Calculated properties

When Cu6W5S10Br6 in Cm is calculated with r²SCAN+rVV10, the energy of formation is -0.6 eV/atom.
We ran r2SCAN on NaCl-type lanthanum monoxide and found that its net moment is 0.0 μB/atom.
When TlTiSbO6 in P312 is calculated with r2SCAN, the volume is 12 Å³/atom.
When Zn₂Ga in P6̄m2 is calculated with r2SCAN, the net moment is 0.0 μB/atom.
We ran r²SCAN+rVV10 on LiSr2CuH6 in Pm-3m and found that its energy of formation is -0.5 eV/atom.
We ran HSE06 on CsGaOCl₂ in Pbcm and found that its computed band gap is 5.5 eV.
When Na₅BiO₅ in C2/m is calculated with r2SCAN, the density-of-states mass of the electrons is 0.43 mₑ, the electron mass in the lightest direction is 0.37 mₑ, the electron mass in the heaviest direction is 0.50 mₑ, the electrons' distance to the next band at their edge is 2.89 eV, the density-of-states mass of the holes is 16.40 mₑ and the hole mass in the lightest direction is 3.25 mₑ.
When FeGe2 in I4/mcm is calculated with r2SCAN, the volume is 14 Å³/atom.
We ran anisotropic Eliashberg theory in r²SCAN on YScS₂ in R3̄m and found that its superconducting temperature by anisotropic Eliashberg theory in r2SCAN is 6.7 K.
When BaMnSbF in P4/nmm is calculated with r2SCAN, the density-of-states mass of the electrons is 3.55 mₑ, the electron mass in the lightest direction is 1.75 mₑ, the electron mass in the heaviest direction is 3.55 mₑ, the electrons' distance to the next band at their edge is 0.00 eV, the density-of-states mass of the holes is 3.21 mₑ and the hole mass in the lightest direction is 0.42 mₑ.
When LiHCl₂ in Fdd2 is calculated with r2SCAN, the net moment is 0.0 μB/atom.
When Sr2ZrTiO6 in P4/mmm is calculated with r2SCAN, the net moment is 0.0 μB/atom.
When GeO2 (P42/mnm) is measured, the band gap is 4.68 eV (rutile, 10 K, optical absorption). We ran G₀W₀@r²SCAN on rutile germania in P4₂/mnm (start: r²SCAN) and found that its least direct gap by G0W0 from r2SCAN is 4.41 eV and its excess of the least direct gap over the band gap by G0W0 from r2SCAN is 0.00 eV.
We ran r2SCAN on KBCN in Cc and found that its computed band gap is 0.3 eV.
When BaPd₂Bi₂ in P2₁/m is calculated with r²SCAN+rVV10, the density is 9.80 g/cm³, the energy above competing phases is -56 meV/atom, the cohesive energy is 3.95 eV/atom and the states at Fermi level is 0.49 per eV per atom.
We ran HSE06 on Rb₄SrCd₄O₇ in C2/c and found that its computed least direct gap is 2.20 eV.